Calculated properties

Formula & Space group & measured & Method & Calculated band gap [eV] \\
\hline
BaSr$_{2}$GeBr$_{2}$ & No. 164 & - & HSE06 & 0.87 \\
AsPO$_{4}$ & No. 4 & - & DD-r²SCANH with spin-orbit coupling & 7.22 \\
BaSrSbO$_{4}$ & No. 1 & - & HSE06 & 2.30 \\
Na$_{3}$Li$_{5}$Si$_{2}$O$_{8}$ & No. 15 & - & r2SCAN & 5.04 \\
SnHfTe4 & Cmc2_1 & - & HSE06 & 0.62 \\
Zn2GeO4 & I-42m & Zn2GeO4 (willemite, R-3): band gap 4.6 eV & HSE06 & 3.99 \\
defect chalcopyrite ZnGa$_{2}$Te$_{4}$ & - & band gap 1.35 eV (defect chalcopyrite, 298 K, structure assignment uncertain) & HSE06 & 1.89 \\
NaBiS$_{2}$ & No. 227 & NaBiS2 (alloy, Fm-3m): band gap 1.4 eV (nanostructure, optical absorption) & G0W0 with spin-orbit coupling & 1.91 \\